Computed values

At the r²SCAN level, GeCSi6 (Pm) (-3% biaxial strain in the (001) plane) shows an electronic DOS in a window of about ±0.2 eV centered on the Fermi energy of 0.127 states/eV per atom.
According to GGA-PBE, TaZrCSi (R3m) (at 8 GPa) has an electronic DOS in a window of about ±0.2 eV centered on the Fermi energy of 0.622 states/eV per atom and a mean carrier speed at the Fermi energy of 4.194 10⁵ m/s.
According to rigid-ion Morse (force field), BaCaTi2O6 (P4/mmm) (+4.5% biaxial strain in the (001) plane, other dimensions held) has an E_strained − E_unstrained of 50.37 meV atom⁻¹ and a mean biaxial stress (tension positive) of 13.10 GPa.
According to GGA-PBE, AlGa4ScN6 (Cm) has an average electron effective mass of 0.26 m_e.
At the r²SCAN level, B1 InN (-0.75% uniaxial strain along [001]) shows a volume per atom of 12.6 Å³ per atom. Experimentally, unstrained InN (P63mc) has a volume of 15.39 Å³/atom (diffraction).
According to GGA-PBE, W2V4RuTiO20 (Pm) has a volume per atom of 15.9 Å³ per atom.
According to GGA-PBE, TaTiGe4 (F222) (+1% biaxial strain in the (100) plane, other dimensions held) has an avg. NN distance r_NN of 2.669 Å, a shortest bond length from Ta to its first coordination sphere of 2.690 Å and a maximum first-shell bond length around tantalum of 2.938 Å.
According to PBEsol+SOC, ThSn (Pm-3m) has an electronic DOS in a window of about ±0.2 eV centered on the Fermi energy of 1.515 states/eV per atom and a mean carrier speed at the Fermi energy of 3.109 10⁵ m/s.
At the RPBE level, gray tin (Sn) (at 6 GPa) shows an electronic DOS in a window of about ±0.2 eV centered on the Fermi energy of 0.032 states/eV per atom.
At the MACE-MPA-0+D3(BJ) (machine-learned potential) level, InSc2N3 (I4/mmm) shows a volume per atom of 11.7 Å³ per atom.
According to LDA, Ge has a volume per atom of 22.3 Å³ per atom. In the lab, Ge (Fd-3m) shows a volume of 22.64 Å³/atom (298 K, diffraction).
At the MACE-MPA-0 (machine-learned potential) level, Ce2Li3Ag (R-3m) (remark: without LO-TO splitting) shows a top zone-centre optical mode of 402 cm^-1.
According to HSEsol, delafossite AgAlO2 (R-3m) has a calculated E_g (direct) of 4.408 eV.
At the GGA-PBE level, ZrV3Si4 (Pm) shows a volume per atom of 14.4 Å³ per atom.
At the PET-OMat-S (machine-learned potential) level, Al2Ga (P-3m1) (+2.4% biaxial strain in the (0001) plane) shows a lowest ω_opt(Γ) (< 0 if imaginary) of 58.32 cm^-1.
At the GFN1-xTB (tight binding) level, GaAs (P63mc) (on the lattice of InAs) shows a bulk elastic modulus of 26 GPa. As measured, unstrained GaAs (F-43m) has a bulk modulus of 74.8 GPa (single crystal, 300 K, from single-crystal elastic constants).
At the GGA-PBE level, Hg2STe (P4/mmm) shows an electronic DOS in a window of about ±0.2 eV centered on the Fermi energy of 0.450 states/eV per atom and a mean carrier speed at the Fermi energy of 6.868 10⁵ m/s.
According to rev-vdW-DF2, ordered WSe0.5Te1.5 (C2/m) has a formation energy per atom of -0.16 eV per atom.
According to MACE-MPA-0+D3(BJ) (machine-learned potential), ZrS3 (P21/m) (+1% biaxial strain in the (001) plane) has a volume per atom of 21.0 Å³ per atom.
According to GGA-PBEsol, TiO2(B) (C2/m) (+1.6% biaxial strain in the (001) plane) has a cell length a of 12.36 Å, a cell parameter along the b axis of 3.793 Å, a c of 6.470 Å, a density ρ of 3.663 g/cm³, an avg. NN distance r_NN of 1.862 Å and a shortest bond length from Ti to its first coordination sphere of 1.765 Å. In the lab, TiO2 (C2/m) shows a = 12.179, b = 3.741, c = 6.525 Å (powder, diffraction, on the paper's own axes). In the lab, unstrained TiO2 (TiO2(B), monoclinic, C2/m) shows a density of 3.73 g/cm³.
According to GGA-PBE, ZnSiN2 (R3m) (+0.5% biaxial strain in the (0001) plane) has a strain perpendicular to the (0001) plane of -0.236 %.
According to GGA-PBEsol, LiAsO3 (R-3c) has an elastic stiffness c33 of 76.98 GPa, an elastic stiffness c44 of 18.83 GPa, a Poisson's ratio (Voigt–Reuss–Hill average) of 0.268, a polycrystalline P-wave velocity of 4.491 km s⁻¹, a S-wave velocity of the polycrystalline material of 2.529 km s⁻¹ and an elastic-constant Debye temperature T_D of 376.5 K.
According to GGA-PBEsol, cubic ReO3 (Pm-3m) (+1% biaxial strain in the (110) plane) has a mean carrier speed at the Fermi energy of 8.502 10⁵ m/s, an E_strained − E_unstrained of 3.447 meV atom⁻¹ and a mean biaxial stress (tension positive) of 4.387 GPa.
At the GGA-PBE level, S (P3121) shows a Voigt–Reuss–Hill shear modulus of 3.70 GPa, an E_VRH of 9.25 GPa, an elastic stiffness c11 of 1.70 GPa, an elastic stiffness c12 of 0.60 GPa and an elastic stiffness c13 of 1.03 GPa. In the lab, S (Fddd) shows a Young's modulus of 19.5 GPa. In the lab, S (orthorhombic, Fddd) shows a shear modulus of 5.3 GPa (single crystal, 298 K, isotropic aggregate value).